Calculated properties

rVV10 run on MgV₂Cl₆ [C2/m, monoclinic], neutral missing vanadium atom, vs. pure elements, 27 atoms/cell (remark: not the ground state) finished: E_form = 0.37 eV
DFT (LDA) run on Cd₅Zn₃Se₂Te₆ [R3m, rhombohedral], neutral missing Te atom (site 1 of 6), 48 atoms/cell finished: calculated ε(lowest unoccupied) − ε(highest occupied) = 0.198 eV
EAM (force field) run on Ag2Al7 [P-31m] (remark: without LO-TO splitting) finished: maximum zone-center phonon frequency (no LO-TO splitting) = 266 1/cm
AM05 run on RuAl2 [I4/mmm], (001) surface, 16.8 Å film finished: calculated bandgap energy = 0.00 eV [experiment: bulk RuAl2 (Fddd): band gap = 0.3 eV (polycrystal, 95% dense, Arrhenius fit of resistivity above 500 K)]
MACE-MPA-0 (machine-learned potential) run on Sc3Cu2Zn [P-3m1], neutral Sc vacancy (next to 4 Cu and 4 Zn), 36-atom cell, from the pure elements finished: E_form = 1.97 eV
MACE-MPA-0 (machine-learned potential) run on Sc3ZnN [Cmcm] (remark: without LO-TO splitting) finished: maximum zone-center phonon frequency (no LO-TO splitting) = 393 1/cm
DFT (PBEsol) run on Ba₂ZnO₃ [C2/c, monoclinic], Zn-site Bi, 1 of 4 replaced finished: total spin magnetic moment of the cell = 1 Bohr magnetons, largest local magnetic moment (spin contribution) = 0.108 Bohr magnetons
hybrid DFT (HSE06) run on FeCu₈ [I4/mmm, tetragonal], (001) surface plane, 3.5 Å thick film (remark: not the ground state; doubtful: it includes the strain energy of another functional's geometry) finished: γ_surf = 1.40 J/m2
DFT (r2SCAN) run on VRh₃ [Pm-3m, cubic], vanadium-site Fe, dopant: Fe, 25% finished: lattice parameter along the a axis = 3.775 Å, mean distance between the dopant and its 12 nearest neighbours = 2.684 Å, lattice volume change on a per-atom basis = 0.079 %
r2SCAN+SOC run on Sc₂Pd₄ZnIn [R-3m, rhombohedral], Sc-site Ta, 1 of 8 replaced finished: density of states N(E) averaged over approximately EF ± 0.4 eV = 0.517 states/eV per atom
SG4 run on UBC [Cmcm, orthorhombic], (100) surface plane, 9.0 Å thick film finished: density of states N(E) averaged over approximately EF ± 0.2 eV = 1.312 states/eV per atom
GFN1-xTB (tight binding) run on Ge [P4₂/mnm, tetragonal], neutral Ge vacancy (site 2 of 2), vs. pure elements, 48 atoms/cell finished: E_form = 1.33 eV
DFT (PBEsol) run on Zr₂Ge [P31m, trigonal], neutral missing Zr atom (11-fold site), 27-atom host supercell, Ge-rich regime finished: E_form = 2.46 eV
DFT (r2SCAN) run on LaZrPd2 [P4/mmm], (110) surface, 9.5 Å film finished: average nearest-neighbor distance = 2.804 Å, z_max − z_min of the slab's atomic positions = 7.628 Å, separation of the closest pair of atoms = 2.643 Å
HSE12 run on NbNiCuAl [F-43m], (110) surface, 10.6 Å film finished: density of states N(E) averaged over approximately EF ± 0.2 eV = 0.210 states/eV per atom
MACE-MPA-0 (machine-learned potential) run on Mn4PdPtNi6 [C2/m] finished: formation energy per atom = -0.12 eV per atom